| crystal | symmetry | system | method | remark | result | measured |
|---|---|---|---|---|---|---|
| LaNi₃Zn₂ | #191 | - | HSE06 | - | DOS near EF (about ±0.2 eV) 0.302 states/eV per atom | - |
| KAg₂PO₃S | #8 | - | r2SCAN+D3(BJ) | doubtful: it includes the strain energy of another functional's geometry | ΔEf -1.4 eV atom⁻¹ | - |
| NaLiS | #129 | - | HSE06 | - | lattice constant a 4.016 Å; c 6.493 Å; ρ 1.966 g/cc; average nearest-neighbor distance ⟨dNN⟩ 2.572 Å | a = 4.026, c = 6.495 Å (anti-PbFCl) |
| gamma-CsPbI3 | Pnma | -1.6% uniaxial strain along [100] | HSE06 | without LO-TO splitting | highest Γ-point phonon frequency 115 1/cm | - |
| HfAuGa | #216 | +3% biaxial strain in the (001) plane, other dimensions held | PBEsol | - | energy relative to the unstrained structure 29.40 meV per atom; average in-plane stress (tensile positive) 7.649 GPa | - |
| PdNi₂Tl | #123 | - | rMS-RPBEl | - | DOS near EF (about ±0.2 eV) 0.732 states/eV per atom; average band velocity magnitude at EF 2.866 10⁵ m/s; spin polarization P close to the Fermi level -64.48 %; maximum local spin moment 0.481 μ_B | - |
| ordered CdS₀.₂₅Se₀.₇₅ | #6 | - | Stillinger-Weber (force field) | - | lowest optical phonon frequency at Γ (imaginary shown as negative) 76.40 1/cm | - |
| Lu₂Zr₂Ag | #139 | - | r2SCAN | without LO-TO splitting | highest Γ-point phonon frequency 161 1/cm | - |
| NbMoPt₆Zn₄ | #139 | - | PET-MAD-S 1.6 (machine-learned potential) | - | K0 181 GPa | - |
| Ag5Sn | P-62m | -1% biaxial strain in the (0001) plane | PBEsol | - | mean atomic volume 17 Å^3/atom | - |
| KSnS₃ | #2 | - | WC | - | hole conductivity effective mass (directional harmonic mean) 1.477 mₑ | - |
| LiRhIn2 | Fm-3m | - | PBEsol+DMFT | - | highest long-lived on-site d-electron moment in the paramagnetic (PM) phase 0.029 μ_B; largest unscreened (instantaneous) d-shell local moment 1.103 μ_B; effective mass enhancement 1.055 | - |
| MgHgGe₂As₄ | #82 | +2.4% uniaxial strain along [001], other dimensions held | r2SCAN | - | energy relative to the unstrained structure 3.518 meV per atom; uniaxial normal stress (compression negative) 1.863 GPa | - |
| ordered HfS₁.₅Se₀.₅ | #6 | - | r2SCAN+rVV10 | - | lattice constant a 5.988 Å; b-axis lattice constant 3.660 Å; c 6.337 Å; ρ 6.363 g/cc; average nearest-neighbor distance ⟨dNN⟩ 2.560 Å; conventional unit-cell parameter β 90.13 degrees | - |
| Ca₂Ag | #139 | - | PBEsol | - | DOS near EF (about ±0.2 eV) 0.846 states/eV per atom; average band velocity magnitude at EF 4.340 10⁵ m/s; Hill-averaged shear modulus GH 14.37 GPa; Young's modulus (Voigt–Reuss–Hill average) 36.99 GPa; C11 49.95 GPa; C12 19.43 GPa | - |
| SiSSe | #9 | - | PBE0 | - | calculated E_gap 4.5 eV | - |
| orthorhombic tin monosulfide | #62 | at 4 GPa | r2SCAN | - | mean atomic volume 23 Å^3/atom | SnS (Pnma) at ambient pressure: volume = 24.54 Å³/atom (diffraction) |
| TiCu3Ga4 | P4/mmm | - | MS-PBEl | - | DOS near EF (about ±0.2 eV) 0.476 states/eV per atom | - |
| TaWRu4Ag2 | C2/m | - | HSE06 | - | DOS near EF (about ±0.2 eV) 0.487 states/eV per atom | - |
| CsAgCl₂ | #129 | - | DSH+SOC | - | calculated direct band gap 6.075 eV | - |
| CsZnSb | #160 | - | r2SCAN | - | ΔEf -0.4 eV atom⁻¹ | - |
| B20 PtAl | - | - | r2SCAN+SOC | - | DOS near EF (about ±0.2 eV) 0.196 states/eV per atom | - |
| ZrPtSe₂Te₂ | #156 | +1.5% uniaxial strain along [11-20], other dimensions held | r2SCAN+D3(BJ) | without LO-TO splitting | highest Γ-point phonon frequency 239 1/cm | - |
| LiCuGa₂Se₄ | #82 | - | HSE06 | - | calculated direct band gap 2.114 eV | - |
| La₄Ni₂Zn₂BC | #139 | - | r2SCAN | - | calculated E_gap 0.0 eV | - |
| IrRh3P4S4 | R3 | - | HSE06 | - | mean atomic volume 15 Å^3/atom | - |
| YFeB₂O₆ | #148 | - | PET-OMat-S (machine-learned potential) | not the ground state | mean atomic volume 11 Å^3/atom | - |
| Mg₃Cu₂Ag₃ | #189 | - | HSE06 | doubtful: it includes the strain energy of another functional's geometry | ΔEf -0.1 eV atom⁻¹ | - |
| ZrRuPdGa | #216 | - | WC | - | mean atomic volume 16 Å^3/atom | - |
| ordered Zr₀.₅Ti₀.₅Zn₂ | #216 | - | r2SCAN | - | mean atomic volume 16 Å^3/atom | - |
| Ca₃Cd₂ | #164 | on the lattice of Ca3Ag2 | r2SCAN | - | ρλ product along [001] 30.13 10⁻¹⁶ Ω m² | - |
| HfNb₂Ru₃N₆ | #149 | - | WC | - | DOS near EF (about ±0.4 eV) 0.499 states/eV per atom | - |